First-principles data

formula  symmetry  system  experiment  theory  remark  result
Ba1 P2 Si1  I$\bar{4}$2d, no. 122  light: 638, lifetime: 1, gap: HSE06, bands: semilocal  -  a photovoltaic cell's simulation (drift-diffusion, with HSE06's gap and AMSET on r2SCAN's bands)  -  cell efficiency under the laser at 638 nm 10.2 %; open-circuit voltage under the laser at 638 nm 0.96 V; short-circuit current per watt under the laser at 638 nm 172 mA/W; fill factor under the laser at 638 nm 62 %
Ti1 V3  P4/nmm, no. 129  -  -  r2SCAN  -  largest atomic moment 1.72 μB; magnetisation 0.00 T; size of the spin polarisation at Fermi level 0.00 %; lead of parallel spins over the best other order -62 meV per magnetic atom
Br2 F1 H1 Ra2  P4/nmm, no. 129  -  -  r2SCAN  -  bulk modulus 34 GPa
Ru1 Sc1 Si1 (0001)  P$\bar{6}$2m, no. 189  -  -  r2SCAN  -  surface energy 2.3 J/m2
double perovskite Ba2MgWO6  Fm-3m  -  volume = 13.35 Å³/atom (diffraction)  r2SCAN  -  volume 13 Å³/atom
As2 Te5  Fdd2, no. 43  -  -  HSE06  -  calculated band gap 1.4 eV
cubic MnZrF$_{6}$  -  -  density = 3.177 g/cm³ (cubic, ordered ReO3 type, X-ray density)  r2SCAN  -  density 3.09 g/cm³; energy above competing phases 18 meV/atom; cohesive energy 5.36 eV/atom
Cu1 Fe2 Ga1 Te4  I$\bar{4}$2m, no. 121  -  -  HSE06  -  largest atomic moment 3.52 μB; magnetisation 0.00 T; lead of parallel spins over the best other order -75 meV per magnetic atom
B4 Ca2 Rh5  Fmmm, no. 69  -  volume = 13.54 Å³/atom (diffraction)  the RPA on the volume (on r2SCAN's orbitals)  -  volume by the RPA 13.64 Å³ per atom
B1 P1 Si2 (100)  Cc, no. 9  -  -  r2SCAN+rVV10  may be polar  surface energy 1.9 J/m2
B20 RuGe  P2$_{1}$3, no. 198  -  -  r2SCAN  -  volume 14 Å³/atom
MgZnO2  P3m1  -  -  HSE06  -  volume 12 Å³/atom
Na$_{2}$S$_{4}$O$_{6}$·2H$_{2}$O  C2, no. 5  -  -  r2SCAN+rVV10  -  volume 13 Å³/atom
Co2 Mn1 Sn3  Cmmm, no. 65  -  -  r2SCAN  -  density 8.19 g/cm³; energy above competing phases 83 meV/atom; cohesive energy 3.75 eV/atom; states at Fermi level 0.32 per eV per atom
Ga4 Ti2 Y1  I4/mmm, no. 139  -  -  r2SCAN  -  bulk modulus 102 GPa
K2 Mn1 S2  Ibam, no. 72  -  volume = 27.06 Å³/atom (diffraction)  r2SCAN  -  volume 27 Å³/atom
P2 S6 Sn1  R3, no. 146  -  -  AMSET (on r2SCAN's bands)  -  mobility of electrons in the cell 46.5 cm²/(V s); mobility of holes in the cell 14.8 cm²/(V s)
ThNi5P2  Immm  (101) surface, no spin  -  r2SCAN  -  surface energy 1.7 J/m2
Ba2 F2 Te1  I4/mmm, no. 139  -  -  G0W0@HSE06  -  least direct gap by G0W0 from HSE06 4.32 eV; excess of the least direct gap over the band gap by G0W0 from HSE06 0.03 eV
Co2 Fe1 Mn1  P4/mmm, no. 123  -  -  r2SCAN  -  energy of formation -0.2 eV/atom
Mo1 Zn7  Fm$\bar{3}$m, no. 225  -  -  the RPA on formation and cohesion (on r2SCAN's orbitals)  -  cohesive energy by the RPA 1.80 eV per atom; formation energy by the RPA -0.037 eV per atom
Cs1 O8 Te3 Y1  R$\bar{3}$, no. 148  -  -  r2SCAN+rVV10  -  shear modulus 30 GPa; Young's modulus 74 GPa
N3 Sr1 W1  P1, no. 1  -  -  G0W0 with the Bethe-Salpeter equation (from r2SCAN)  estimated for the indirect exciton, with the direct one at 1.96 eV  calculated optical gap by G0W0 and the Bethe-Salpeter equation 1.73 eV
Cu2 Hg3 P10  R3m, no. 160  -  -  r2SCAN  not an altermagnet  spin polarisation of a current along its best direction 0.00 %; largest altermagnetic splitting 0.00 eV; mean altermagnetic splitting 0.000 eV
Ge2 P1 Sb3 Zn2  C2, no. 5  -  -  r2SCAN  -  bulk modulus 59 GPa
anti-K2NiF4-type Ca$_{4}$Sb$_{2}$O  -  -  -  G0W0@r2SCAN (with r2SCAN's spin-orbit coupling added)  -  calculated least direct gap by G0W0 with spin-orbit coupling 2.22 eV; calculated excess of the least direct gap over the band gap by G0W0 with spin-orbit coupling 0.24 eV
B4 Cr3 Ta2  P2$_{1}$/c, no. 14  -  -  r2SCAN  -  energy of formation -0.6 eV/atom
GdGaSn2  Cmcm  -  -  r2SCAN  -  energy of formation -0.4 eV/atom
As1 Rb3 S3  P2$_{1}$3, no. 198  -  -  r2SCANh  -  energy of formation -1.1 eV/atom
zircon-type ScPO4  I41/amd  -  -  diffusion Monte Carlo on cohesion (with LDA's fixed nodes)  -  cohesive energy by diffusion Monte Carlo 6.31 eV per atom
Mg4 Mn1 Se1 Te4  I$\bar{4}$, no. 82  -  -  HSE06  -  calculated band gap 3.1 eV
famatinite Cu$_{3}$SbS$_{4}$  -  -  volume = 19.55 Å³/atom (diffraction)  the RPA on the volume (on r2SCAN's orbitals)  -  volume by the RPA 19.26 Å³ per atom